{"compound": "chalcopyrite CdSnAs2", "space_group": "I-42d", "method": "DFT (r2SCAN)", "cell volume per atom [Å³ per atom]": 28.4}
{"compound": "ScZrCo4", "space_group": "F-43m", "method": "SevenNet-0 (machine-learned potential)", "cell volume per atom [Å³ per atom]": 13.6}
{"compound": "quaternary Heusler RuFeCoSi", "method": "WC", "avg. Fermi velocity vF [10⁵ m/s]": 3.208, "maximum local spin moment [μB]": 2.878}
{"compound": "ordered Mg0.5Zn0.5O", "space_group": "No. 8", "system": "+0.75% isotropic strain within the (001) plane", "method": "HSE06@PBE", "computed band gap [eV]": 3.67, "experimental value": "Mg0.5Zn0.5O (alloy, P63mc): band gap = 4.5 eV (film)"}
{"compound": "Pb3ZrTi2O9", "space_group": "P4mm", "method": "hybrid DFT (HSE06)", "computed minimum direct energy gap [eV]": 3.922}
{"compound": "TlGaS2", "system": "sheet", "method": "DFT (PBEsol)", "remark": "doubtful", "VBM depth below vacuum [eV]": 5.65}
{"compound": "ordered Rb0.75Na0.25MgF3", "space_group": "No. 229", "system": "(111) biaxial strain, ε∥ = +2.25%, ε⊥ = 0", "method": "PET-OMat-S (machine-learned potential)", "strain energy [meV/atom]": 6.473, "mean biaxial stress (tension positive) [GPa]": 3.222}
{"compound": "MnFePtNi", "space_group": "No. 25", "system": "+2% isotropic strain within the (010) plane", "method": "DFT (PBE)", "remark": "doubtful", "longest center-to-vertex distance in the Ni coordination polyhedron [Å]": 2.817, "out-of-plane strain normal to (010) [%]": -2.463}
{"compound": "ordered Ga0.75Al0.25As", "space_group": "No. 156", "system": "+3.6% uniaxial deformation along [0001]", "method": "DFT-LDA", "cell volume per atom [Å³ per atom]": 22.7}
{"compound": "Cs2TiWI6", "space_group": "P-3m1", "method": "DFT (PBE)", "DOS near EF (about ±0.2 eV) [states/eV per atom]": 0.457}
{"compound": "Sr2BiTaO6", "space_group": "Pmm2", "method": "DFT (PBE)", "me* [m_0]": 2.15}
{"compound": "ordered Ga0.5Al0.5N", "space_group": "No. 156", "method": "DFT (PBEsol)", "cell volume per atom [Å³ per atom]": 10.9}
{"compound": "W2NiPt", "space_group": "No. 25", "method": "DFT (r2SCAN)", "enthalpy of formation [eV atom⁻¹]": -0.05}
{"compound": "NaCl-type NaI", "system": "+2.4% isotropic strain within the (001) plane", "method": "DFT (PBE)", "strain energy [meV/atom]": 3.702, "mean biaxial stress (tension positive) [GPa]": 0.669}
{"compound": "GeTe", "space_group": "P63mc", "method": "DFT (r2SCAN)", "remark": "doubtful: it includes the strain energy of another functional's geometry", "enthalpy of formation [eV atom⁻¹]": 0.13, "experimental value": "GeTe (R3m): formation enthalpy = -7.8 kcal/mol (298 K)"}
{"compound": "BaSnO2", "space_group": "No. 99", "method": "rVV10", "modulus of rigidity (Hill average) [GPa]": 18.67, "Young's modulus (Voigt–Reuss–Hill average) [GPa]": 50.12, "elastic tensor component C11 [GPa]": 87.60, "elastic tensor component C12 [GPa]": 83.19, "elastic tensor component C13 [GPa]": 43.09}